First-principles data

crystal & symmetry & case & functional & remark & result & expt. \\
\hline
Gd₂SiI₂ & P3̄m1, no. 164 & - & HSE06 & - & calculated band gap 0.49 eV & - \\
In₃PS₃ & P3m1, no. 156 & - & HSE06 & - & calculated least direct gap 1.42 eV & - \\
bismuth antimonide (Bi₃Sb) & R3̄m, no. 166 & (202̄5) surface plane & r²SCAN+rVV10 & perhaps lowered by a distortion & surface energy 0.38 J/m2 & - \\
La₅GaSn₂ intermetallic & I4/mcm, no. 140 & (211) surface plane & r2SCAN & - & surface energy 0.83 J/m2 & - \\
La₂B₄O₉ & P1̄, no. 2 & - & r²SCAN+U, at the ground state's structure & - & estimated depth of Ce³⁺'s 5d level below the conduction band 0.87 eV & - \\
barium calcium iridium oxide (Ba₃CaIr₂O₉) & P3̄m1, no. 164 & - & r2SCAN & - & shear modulus 77 GPa; Young's modulus 196 GPa & - \\
barium hafnium oxide (Ba₄HfO₆) & R3̄c, no. 167 & interstitial cobalt atom & r2SCAN & - & binding energy of one added Co atom -2.84 eV; volume that one added Co atom takes up 23.8 Å³; change of the cell's net moment with one Co atom added 1 μB & - \\
magnesium manganese fluoride (Mg₂MnF₆) & P4₂/mnm, no. 136 & - & r²SCAN+rVV10 & - & bulk modulus 105 GPa & - \\
lithium magnesium oxide (Li₁₀Mg₄O₉) & P4₂/nmc, no. 137 & - & r2SCAN & - & shear modulus 66 GPa; Young's modulus 163 GPa & - \\
zinc molybdenum oxide (Zn₃Mo₂O₉) & P2₁/m, no. 11 & native oxygen interstitial & the study of a defect (r²SCAN, against HSE06's band edges) & - & defect's formation energy in mid-gap, under the growth that favours it 2.34 eV; interstitial's formation energy in mid-gap, from its element 1.24 eV & - \\
La₂Pd₂In intermetallic & P4/mbm, no. 127 & - & r2SCAN & - & bulk modulus 75 GPa & bulk modulus = 48 GPa (linear compressibilities under hydrostatic pressure) \\
Ca2VO3 & P-3m1 & - & r²SCAN+rVV10 & - & electrons' distance to the next band at their edge 0.00 eV; holes' least distance to the next band, among the states near their edge 0.00 eV; hole mass in the lightest direction 8.15 mₑ; distance from the holes' edge to the other spin's 0.00 eV; holes' distance to the next band at their edge 0.03 eV & - \\